First-principles data

Sr2Pd3InGa4 (P-4m2) / r2SCAN meta-GGA / d$_{NN}$(Pd–Ga): 2.54 Å / d$_{NN}$(In–Ga): 2.70 Å / d$_{NN}$(Sr–Ga): 3.33 Å
C$_{15}$H$_{9}$ClO (P2$_{1}$) / r²SCAN+rVV10 / electron density-of-states effective mass: 5.2 m0 / CB effective density of states at 300 K: 3e+20 cm⁻³ / CB1–CB2 separation: 0.00 eV / effective mass of holes: 5.0 m0 / DOS effective mass m*$_{DOS}$ (holes): 8.8 m0 / effective density of states in the valence band at 300 K: 6.5e+20 cm⁻³
Au$_{2}$AgRhBa$_{8}$ (P2/m) / r2SCAN meta-GGA / ω$_{p}$: 1.95 eV / rms band velocity at the Fermi level: 3.33 ×10⁵ m/s / bulk resistivity × electron mean free path: 45.2 ×10⁻¹⁶ Ω m² / lowest Drude plasma frequency: 1.90 eV / largest principal value of ω$_{p}$: 2.02 eV / product of resistivity and electron mean free path along the most favourable axis: 42.1 ×10⁻¹⁶ Ω m²
SnCuYTeSe$_{2}$ (Cmcm) / r²SCAN+rVV10 / V$_{zz}$(Sn): 4.05 ×10²¹ V/m² / asymmetry parameter η of the Sn EFG tensor: 0.37 / V$_{zz}$(Te): -18.4 ×10²¹ V/m² / asymmetry parameter η of the Te EFG tensor: 0.51 / V$_{zz}$(Se): 6.86 ×10²¹ V/m² / asymmetry parameter η of the Se EFG tensor: 0.58
Mg$_{3}$Sb$_{2}$ (Ia$\bar{3}$), 121Sb Mössbauer parameters / r²SCAN+rVV10 / mean isomer shift δ with respect to InSb: 1.71 mm/s
CaAg$_{2}$Na$_{2}$Br$_{6}$ (C2/m) / r²SCAN+rVV10 / mean Bader basin volume V$_{Bader}$ of Na: 9.3 Å³ / mean Bader basin volume V$_{Bader}$ of Ag: 20.2 Å³ / mean Bader basin volume V$_{Bader}$ of Ca: 13.6 Å³ / mean Bader basin volume V$_{Bader}$ of Br: 36.8 Å³
AgFeSe$_{2}$O$_{6}$ (Pna2$_{1}$) / r²SCAN+U / maximum spin moment within an atomic sphere: 4.01 Bohr magnetons / mean spin-splitting energy over the uppermost 1 eV of the occupied bands: 0.006 eV / average spin splitting in the lowest 1 eV of unoccupied states: 0.002 eV / altermagnetic stabilisation energy, min E$_{other}$ − min E$_{AM}$: 3.7 meV per magnetic atom
Ag2TcCl4F2 (C2/m) / r²SCAN+rVV10 / electron effective mass m*: 8.30 m0
HfZr2Ru5B2 (P4/mbm) / r2SCAN meta-GGA / calculated band gap: 0.00 eV
Pt$_{5}$RhMg$_{6}$ (Cmmm) / r2SCAN meta-GGA / DOS at E$_{F}$ with SOC: 0.23 per eV per atom / cohesive energy per atom with spin-orbit coupling (SOC): 4.25 eV atom⁻¹
Nb$_{2}$La$_{3}$N$_{5}$Se$_{2}$ (I4/mmm) / r2SCAN meta-GGA / average La Bader charge: 1.93 e / average Nb Bader charge: 2.41 e / average N Bader charge: -1.64 e / average Se Bader charge: -1.21 e
Fe$_{5}$MnGe$_{3}$ (P$\bar{3}$1m) / r2SCAN meta-GGA / ω$_{p}$: 2.90 eV / rms band velocity at the Fermi level: 2.56 ×10⁵ m/s / bulk resistivity × electron mean free path: 17.3 ×10⁻¹⁶ Ω m² / lowest Drude plasma frequency: 2.80 eV / largest principal value of ω$_{p}$: 3.08 eV / product of resistivity and electron mean free path along the most favourable axis: 15.9 ×10⁻¹⁶ Ω m²
AmNaKF$_{6}$ (P$\bar{1}$) / r2SCAN meta-GGA / V/N: 14.2 Å3/atom
Zn$_{4}$IrRh$_{3}$ (P4/mmm) / r2SCAN meta-GGA / heat of formation: -0.37 eV atom⁻¹
InAgTe$_{2}$ (I$\bar{4}$2d) / r²SCAN+rVV10 / bulk-to-shear modulus ratio: 3.27 / longitudinal wave speed c$_{L}$: 3.25 km/s / transverse elastic wave velocity v$_{t}$: 1.52 km/s / average sound velocity: 1.71 km/s / Debye characteristic temperature: 158 K / κ$_{min}$: 0.34 W m⁻¹ K⁻¹ [experiment: longitudinal speed of sound = 3.159 km/s (diamond-like, ceramic, ultrasonic resonance interference), transverse speed of sound = 1.504 km/s (polycrystal, 295 K, ultrasonic pulse-echo), mean speed of sound = 1.691 km/s (polycrystal, 295 K, Debye average of ultrasonic pulse-echo speeds), Debye temperature = 156 K (chalcopyrite, calorimetric, 0 K value, low-temperature specific heat)]
Ni$_{7}$TaP$_{2}$ (I4/mmm) / r2SCAN meta-GGA / bare Drude plasma energy: 3.41 eV / smallest principal Drude plasma energy ħω_p: 2.31 eV / lowest bulk plasmon energy: 20.03 eV / plasmonic figure of merit −ε′/ε″ at 633 nm: 0.19 / solar absorptance at zero transmittance: 41 % / light transmittance τ$_{v}$ of a 10 nm layer: 22 %
Zn$_{2}$CaAs$_{2}$ (P$\bar{3}$m1) / r2SCAN meta-GGA / shear modulus of elasticity: 41.1 GPa / Young's modulus of elasticity: 102 GPa / Poisson's ratio ν: 0.24 / D$_{calc}$: 5.12 g/cm³ / hydrostatic bulk modulus: 65.0 GPa / A$_{U}$: 0.33 [experiment: density = 5.06 g/cm³ (CaAl2Si2 type, X-ray density, X-ray diffraction)]
PtRhSb$_{4}$ (P2$_{1}$/c) / r2SCAN meta-GGA / imaginary part of the interband dielectric function at 0.5 eV: 37 / imaginary part of the interband dielectric function at 0.75 eV: 15 / imaginary part of the interband dielectric function at 1 eV: 12 / imaginary part of the interband dielectric function at 1.25 eV: 18 / imaginary part of the interband dielectric function at 1.5 eV: 17 / imaginary part of the interband dielectric function at 2 eV: 28
Al2SbTe4 (P4/nnc) / r²SCAN+rVV10 / electron mass m* in the basal (ab) plane: 0.90 m0 / electron m* (∥ c): 1.3 m0
GaZn$_{2}$Ca$_{2}$ (C2/m) / r2SCAN meta-GGA / ω$_{p}$: 3.79 eV / rms band velocity at the Fermi level: 4.87 ×10⁵ m/s / bulk resistivity × electron mean free path: 17.8 ×10⁻¹⁶ Ω m² / lowest Drude plasma frequency: 2.67 eV / largest principal value of ω$_{p}$: 4.80 eV / product of resistivity and electron mean free path along the most favourable axis: 11.4 ×10⁻¹⁶ Ω m²
DySe2 (P4/nmm) / r2SCAN meta-GGA / mean interband ε″ (800–2500 nm): 0.82
Li3Eu2NbN4 (C2/c) / r2SCAN meta-GGA / Eu local moment: 6.69 Bohr magnetons / Nb local moment: 0.04 Bohr magnetons
Rb$_{2}$H$_{2}$P$_{2}$O$_{6}$·2H$_{2}$O (P2$_{1}$/c) / HSE06 hybrid DFT / calculated band gap: 6.68 eV
TlLa$_{3}$ (Pm$\bar{3}$m) / r2SCAN meta-GGA / nearest-neighbour La–La distance: 3.59 Å / d$_{NN}$(La–Tl): 3.59 Å